DFT results

With PET-MAD-S 1.6 (machine-learned potential), we obtain for TaCs2Br4I2 (space group #139) an E_form of -1.53 eV atom⁻¹.

With vdW-DF3-opt1, we obtain for Ir8W (space group #139) a theoretical band-gap energy of 0.00 eV.

Calculations on the ordered Mg0.5Hg0.5Te (110) surface (space group #122) (slab thickness = 11.4 Å) with DFT-HSE06 yield a surface energy σ of 0.23 J/m2.

Calculations on AuLaSrSTe2 (space group #63) with PBEsol+D3(BJ) (remark: doubtful: it includes the strain energy of another functional's geometry) yield an E_form of -1.42 eV atom⁻¹.

Calculations on the (010) surface of Co2PtNi4 (space group Imm2) (7.0 Å film) with DFT-PBEsol yield a mean NN distance of 2.406 angstrom, a distance between the top and bottom atomic planes of the slab of 5.352 angstrom and a shortest interatomic contact of 2.335 angstrom.

With r2SCAN-L, we obtain for Fe8V (space group #139) (remark: doubtful) a net magnetization of 1.88 μB/atom.

With HSE03, we obtain for a sheet of NiNb2S4Se2 (space group C2/m) (2 layers) a vacuum work function of 5.54 eV.

With PET-MAD-S 1.6+D3(BJ) (machine-learned potential), we obtain for ordered Bi2Te1.5Se0.5S (space group #8) a G_Hill of 20.16 GPa, a VRH-averaged elastic modulus E of 50.17 GPa, a largest normal-mode wavenumber at the simulation cell's Brillouin-zone center of 196.4 cm⁻¹, an alloy formation enthalpy from the C2/m parent compounds Bi2Te2S and Bi2Se2S of 1.076 meV per atom and a Poisson's ratio νH in the Hill approximation of 0.245.

Calculations on Si_As (site 3 of 3) in AlIn6PAs6 (space group #44) (substitution level 1/12) with DFT-PBEsol (remark: doubtful) yield a total magnetic moment per cell of 0.296 Bohr magnetons and a highest spin moment of any atom of 0.040 Bohr magnetons.

With DFT (LDA), we obtain for the (100) surface of K2CaSn2S4 (space group C2/m) (19.5 Å film) an E_vac − E_CBM of 3.26 eV.

Calculations on Na_Mo in 2H-molybdenum diselenide (substitution level 1/8) with PBEsol+DMFT yield a maximum long-time d-shell magnetic moment in the paramagnetic phase of 0.411 Bohr magnetons and a maximum short-time (τ = 0) d-shell moment of 1.803 Bohr magnetons.

With DFT-r2SCAN, we obtain for F_O (site 1 of 5) in CoC14N2H18O5 (space group #6) (substitution level 1/5) a total magnetic moment per cell of 2 Bohr magnetons and a highest spin moment of any atom of 2.412 Bohr magnetons.

With DFT-r2SCAN, we obtain for ordered Mg0.5Zn0.5Al2O4 (space group #38) a volume per atom of 8.6 Å³ per atom.

With DFT-PBEsol, we obtain for Sr_K in TaHfK2O6 (space group #225) (substitution level 1/8) a density of states N(E) averaged over approximately EF ± 0.4 eV of 0.425 states/eV per atom.

Calculations on the (101) surface of Sc3CuAl2 (space group P4/mmm) (12.3 Å film) with HISS (remark: doubtful: it includes the strain energy of another functional's geometry) yield a surface energy σ of 1.68 J/m2.

With N12, we obtain for the CsCl-type IrYb (110) surface (slab thickness = 13.9 Å) a surface energy σ of 1.36 J/m2.

With HSEsol, we obtain for the NbTa11 (010) surface (space group #65) (slab thickness = 20.9 Å) (remark: doubtful: it includes the strain energy of another functional's geometry) a surface energy σ of 2.77 J/m2.

With DFT-r2SCAN, we obtain for neutral v_N (next to 3 Mo and 3 V) in Mo3VN4 (space group #187) (32-atom simulation cell, with respect to the elemental phases) a formation enthalpy of 2.89 eV.

With PBEsol+D3, we obtain for a sheet of CuSO4 (space group P21/m) (1 layer) (remark: not the ground state) a highest spin moment of any atom of 0.000 Bohr magnetons.

With DFT-HSE06, we obtain for Mo2CuZnO8 (space group #2) a highest spin moment of any atom of 0.738 Bohr magnetons.

Calculations on a sheet of Fe3GeTe2 (space group P63/mmc) (2 layers) with PBEsol+DMFT yield a maximum long-time d-shell magnetic moment in the paramagnetic phase of 1.886 Bohr magnetons, a maximum short-time (τ = 0) d-shell moment of 2.384 Bohr magnetons and a quasiparticle mass enhancement of 3.440.

With SCAN+rVV10, we obtain for the (010) surface of CsAsH2 (space group Cm) (11.9 Å film) (remark: doubtful: it includes the strain energy of another functional's geometry) a surface energy σ of 0.20 J/m2.

With vdW-DF-cx, we obtain for Al_Ga in orthorhombic lanthanum gallate (space group #62) (substitution level 1/8) (remark: doubtful: it includes the strain energy of another functional's geometry) a ΔE_sub of -3.19 eV.

Experimentally, bulk ScCuO2 (3-layer polytype, R-3m) has an optical gap of 3.88 eV (powder, UV-vis absorption spectra). With HISS, we obtain for the (11-20) surface of delafossite ScCuO2 (space group R-3m) (4.8 Å film) a theoretical band-gap energy of 3.83 eV.